We ran PBEsol on Fe$_{3}$CoPdNi$_{7}$ (Pmm2) and found that its lattice parameter a is 3.527 angstrom, its b-axis length is 3.567 angstrom, its lattice parameter c is 10.49 angstrom, its calculated density is 9.359 g/cm³, its mean nearest-neighbour distance is 2.456 angstrom and its shortest Fe–neighbor distance in the first coordination shell is 2.431 angstrom.

We ran PBE+U on Sr3RuCrO7 (Amm2) and found that its lattice parameter a is 5.547 angstrom, its b-axis length is 5.547 angstrom and its lattice parameter c is 20.71 angstrom.

When Sn$_{2}$SrCaTi$_{4}$O$_{12}$ (I4/mmm) is calculated with LDA, the lattice parameter a is 5.451 angstrom, the lattice parameter c is 15.39 angstrom, the calculated density is 5.436 g/cm³ and the mean nearest-neighbour distance is 2.060 angstrom.

When La$_{3}$FeAl$_{2}$O$_{9}$ (P4/mmm) (+1% biaxial strain parallel to (110)) is calculated with PBEsol, the lattice parameter a is 3.780 angstrom, the lattice parameter c is 11.50 angstrom, the calculated density is 6.777 g/cm³, the mean nearest-neighbour distance is 2.045 angstrom, the shortest Al–neighbor distance in the first coordination shell is 1.890 angstrom and the distance from aluminum to the furthest atom in its first coordination sphere is 1.905 angstrom.

When Co3Pd5Ni2 (P3m1) (-1.5% uniaxial strain along [11-20]) is calculated with PBE, the lattice parameter a is 2.689 angstrom, the lattice parameter c is 21.44 angstrom, the calculated density is 10.33 g/cm³, the mean nearest-neighbour distance is 2.552 angstrom, the shortest Pd–neighbor distance in the first coordination shell is 2.603 angstrom and the distance from palladium to the furthest atom in its first coordination sphere is 2.861 angstrom.

When AgBiGe2P4 (I-4) (+1% biaxial strain in the (001) plane) is calculated with PBE, the lattice parameter a is 6.054 angstrom, the lattice parameter c is 10.52 angstrom, the calculated density is 5.050 g/cm³, the mean nearest-neighbour distance is 2.444 angstrom, the shortest P–neighbor distance in the first coordination shell is 2.363 angstrom and the distance from phosphorus to the furthest atom in its first coordination sphere is 2.815 angstrom.

When orthorhombic SrSnO3 (Pnma) (+2% uniaxial strain along [010]) is calculated with PBE, the lattice parameter a is 5.785 angstrom, the b-axis length is 8.344 angstrom, the lattice parameter c is 5.740 angstrom, the calculated density is 6.096 g/cm³, the mean nearest-neighbour distance is 2.183 angstrom and the shortest Sr–neighbor distance in the first coordination shell is 2.528 angstrom. In the lab, SrSnO3 (Pnma) shows a = 5.697, b = 8.052, c = 5.699 Å (diffraction, on the paper's own axes). In the lab, unstrained SrSnO3 (perovskite, Pnma) shows a density of 6.434 g/cm³ (from unit-cell volume).

When Li$_{2}$PtF$_{6}$ (P4$_{2}$/mnm) (+2% biaxial strain parallel to (001)) is calculated with PBEsol, the lattice parameter a is 4.729 angstrom, the lattice parameter c is 9.064 angstrom, the calculated density is 5.292 g/cm³, the mean nearest-neighbour distance is 1.969 angstrom, the shortest Pt–neighbor distance in the first coordination shell is 1.952 angstrom and the distance from platinum to the furthest atom in its first coordination sphere is 1.956 angstrom. When unstrained Li2PtF6 (Na2SnF6 type, P21/c) is measured, the density is 5.41 g/cm³ (X-ray). When unstrained Li2PtF6 (P42/mnm) is measured, a = 4.643, c = 9.123 Å (150 K, diffraction).

When Gd$_{2}$PtAl$_{12}$ (P4/nbm) is calculated with PBE+U, the lattice parameter a is 5.990 angstrom and the lattice parameter c is 16.27 angstrom.

When WMoN$_{2}$ (P3m1) is calculated with PBEsol, the lattice parameter a is 2.904 angstrom, the lattice parameter c is 6.310 angstrom, the calculated density is 11.09 g/cm³ and the mean nearest-neighbour distance is 1.978 angstrom.

When Cu2InGaO4 (C2/m) (+2% uniaxial strain along [001]) is calculated with r2SCAN, the lattice parameter a is 11.58 angstrom, the b-axis length is 3.108 angstrom, the lattice parameter c is 5.574 angstrom, the calculated density is 6.292 g/cm³, the mean nearest-neighbour distance is 1.898 angstrom and the shortest Ga–neighbor distance in the first coordination shell is 2.002 angstrom.

We ran PBEsol on BaMgSi (P4/nmm) and found that its lattice parameter a is 4.589 angstrom, its lattice parameter c is 7.753 angstrom, its calculated density is 3.859 g/cm³ and its mean nearest-neighbour distance is 3.002 angstrom. In the lab, it shows a = 4.61, c = 7.87 Å (anti-PbFCl type) and a density of 3.76 g/cm³ (anti-PbFCl type, from cell volume, X-ray).

We ran PBE on InGa$_{5}$PAs$_{5}$ (Cm) and found that its lattice parameter a is 15.18 angstrom, its b-axis length is 4.072 angstrom, its lattice parameter c is 9.746 angstrom, its calculated density is 4.981 g/cm³, its mean nearest-neighbour distance is 2.472 angstrom and its angle between the a and c axes of the conventional cell is 105.8 °.

When InAlO$_{3}$ (R32) (-1.5% biaxial strain parallel to (11-20)) is calculated with PBE, the lattice parameter a is 5.198 angstrom, the lattice parameter c is 13.56 angstrom, the calculated density is 5.883 g/cm³, the mean nearest-neighbour distance is 1.970 angstrom, the shortest Al–neighbor distance in the first coordination shell is 1.910 angstrom and the distance from aluminum to the furthest atom in its first coordination sphere is 1.993 angstrom.

When PtVCSn (P3m1) (at 12 GPa) is calculated with PBE, the lattice parameter a is 3.194 angstrom, the lattice parameter c is 14.21 angstrom, the calculated density is 9.963 g/cm³, the mean nearest-neighbour distance is 2.144 angstrom and the mean distance between the V site and its first-shell neighbors is 1.922 angstrom.

When CuPt-ordered GaAlAs$_{2}$ is calculated with PBEsol, the lattice parameter a is 4.023 angstrom, the lattice parameter c is 19.70 angstrom, the calculated density is 4.450 g/cm³, the mean nearest-neighbour distance is 2.461 angstrom, the shortest As–neighbor distance in the first coordination shell is 2.459 angstrom and the distance from arsenic to the furthest atom in its first coordination sphere is 2.467 angstrom.

We ran PBE+D3(BJ) on TaMoAs2I2 (Cm) and found that its lattice parameter a is 12.86 angstrom, its b-axis length is 3.490 angstrom, its lattice parameter c is 6.058 angstrom, its calculated density is 8.419 g/cm³, its mean nearest-neighbour distance is 2.626 angstrom and its angle between the a and c axes of the conventional cell is 99.02 °.

We ran PBE+U on SrB$_{2}$CrO$_{6}$ (P-1) and found that its lattice parameter a is 4.833 angstrom, its b-axis length is 4.900 angstrom and its lattice parameter c is 6.147 angstrom.

When PtSb$_{2}$ (P-3m1) is calculated with PBE+D3(BJ), the lattice parameter a is 3.898 angstrom, the lattice parameter c is 5.264 angstrom, the calculated density is 10.52 g/cm³ and the mean nearest-neighbour distance is 2.692 angstrom. Experimentally, PtSb2 (Pa-3) has a density of 10.964 g/cm³ (300 K).

We ran r2SCAN on Mg$_{4}$Zn$_{3}$O$_{7}$ (R-3m) and found that its lattice parameter a is 2.993 angstrom, its lattice parameter c is 51.33 angstrom, its calculated density is 5.072 g/cm³, its mean nearest-neighbour distance is 2.112 angstrom, its shortest Mg–neighbor distance in the first coordination shell is 2.095 angstrom and its distance from magnesium to the furthest atom in its first coordination sphere is 2.111 angstrom.

We ran PBEsol on TiBiFe2O6 (R3) (+2% biaxial strain in the (0001) plane) and found that its lattice parameter a is 5.375 angstrom, its lattice parameter c is 13.71 angstrom, its calculated density is 6.747 g/cm³, its mean nearest-neighbour distance is 2.000 angstrom, its shortest Fe–neighbor distance in the first coordination shell is 1.966 angstrom and its distance from iron to the furthest atom in its first coordination sphere is 2.195 angstrom.

We ran PBE on Li$_{2}$MgNb$_{2}$O$_{7}$ (I4/mmm) and found that its lattice parameter a is 3.928 angstrom, its lattice parameter c is 18.29 angstrom, its calculated density is 3.954 g/cm³ and its mean nearest-neighbour distance is 2.027 angstrom.

When CaMgF$_{4}$ (P4/mmm) is calculated with PBE, the lattice parameter a is 3.704 angstrom, the lattice parameter c is 5.317 angstrom, the calculated density is 3.196 g/cm³, the mean nearest-neighbour distance is 2.245 angstrom, the shortest Mg–neighbor distance in the first coordination shell is 2.227 angstrom and the distance from magnesium to the furthest atom in its first coordination sphere is 2.227 angstrom.

When CuAu-ordered Ga$_{2}$SbAs (+1.6% biaxial strain parallel to (110)) is calculated with PBE, the lattice parameter a is 4.244 angstrom, the lattice parameter c is 6.087 angstrom, the calculated density is 5.095 g/cm³, the mean nearest-neighbour distance is 2.584 angstrom, the shortest Sb–neighbor distance in the first coordination shell is 2.669 angstrom and the distance from antimony to the furthest atom in its first coordination sphere is 2.669 angstrom.

When PtPdNi$_{2}$ (C2/m) (uniaxially strained by -1% along [100]) is calculated with PBEsol, the lattice parameter a is 8.404 angstrom, the b-axis length is 2.670 angstrom, the lattice parameter c is 4.633 angstrom, the calculated density is 13.59 g/cm³, the mean nearest-neighbour distance is 2.571 angstrom and the shortest Pd–neighbor distance in the first coordination shell is 2.575 angstrom.

When Si$_{4}$CSn$_{3}$ (Pm) (under an applied pressure of 2 GPa) is calculated with r2SCAN, the lattice parameter a is 5.604 angstrom, the b-axis length is 3.836 angstrom, the lattice parameter c is 7.981 angstrom, the calculated density is 4.651 g/cm³, the mean nearest-neighbour distance is 2.224 angstrom and the shortest Si–neighbor distance in the first coordination shell is 1.895 angstrom.

We ran PBEsol on cubic SrNbO$_{3}$ and found that its lattice parameter a is 4.018 angstrom, its calculated density is 5.849 g/cm³ and its mean nearest-neighbour distance is 2.176 angstrom. Measurements on SrNbO3 (Pm-3m) find a = 4.02 Å (cubic perovskite).

We ran PBE on ZrTiO$_{4}$ (Cmmm) (uniaxially strained by -0.75% along [001]) and found that its lattice parameter a is 6.729 angstrom, its b-axis length is 6.792 angstrom, its lattice parameter c is 3.109 angstrom, its calculated density is 4.746 g/cm³, its mean nearest-neighbour distance is 2.005 angstrom and its shortest Ti–neighbor distance in the first coordination shell is 1.981 angstrom. When unstrained ZrTiO4 (orthorhombic, Pbcn) is measured, the density is 5.15 g/cm³ (theoretical density from unit cell).

When CdSn$_{3}$Cu$_{2}$O$_{6}$ (P4mm) is calculated with PBE+D3(BJ), the lattice parameter a is 3.885 angstrom, the lattice parameter c is 11.73 angstrom, the calculated density is 6.488 g/cm³, the mean nearest-neighbour distance is 2.108 angstrom, the shortest Sn–neighbor distance in the first coordination shell is 2.222 angstrom and the distance from tin to the furthest atom in its first coordination sphere is 2.304 angstrom.

When KAlZr$_{2}$O$_{6}$ (Amm2) (Amm2 symmetry before relaxation) is calculated with r2SCAN, the lattice parameter a is 7.306 angstrom, the b-axis length is 5.697 angstrom, the lattice parameter c is 8.642 angstrom, the calculated density is 3.181 g/cm³, the mean nearest-neighbour distance is 1.962 angstrom and the minimum nearest-neighbour distance for Al is 1.807 angstrom.

When GaAlP$_{2}$ (P3m1) (uniaxially strained by +1.5% along [0001]) is calculated with LDA, the lattice parameter a is 3.811 angstrom, the lattice parameter c is 6.390 angstrom, the calculated density is 3.278 g/cm³, the mean nearest-neighbour distance is 2.348 angstrom, the shortest P–neighbor distance in the first coordination shell is 2.347 angstrom and the distance from phosphorus to the furthest atom in its first coordination sphere is 2.386 angstrom.

When PtPd$_{2}$NiSi$_{4}$ (Pm) is calculated with PBEsol, the lattice parameter a is 5.443 angstrom, the b-axis length is 3.465 angstrom, the lattice parameter c is 5.925 angstrom, the calculated density is 8.603 g/cm³, the mean nearest-neighbour distance is 2.371 angstrom and the angle between the a and c axes of the conventional cell is 90.17 °.